Calculated properties

[HSE06] orthorhombic O5V2 (Pmmn) (remark: doubtful: it relaxed to a cell whose proportions differ from the given one's by over 8%): V/N = 13.8 Å³/atom [measured: volume = 12.91 Å³/atom (diffraction)]
[r2SCAN] CoTa6W5 (Immm): V/N = 16.4 Å³/atom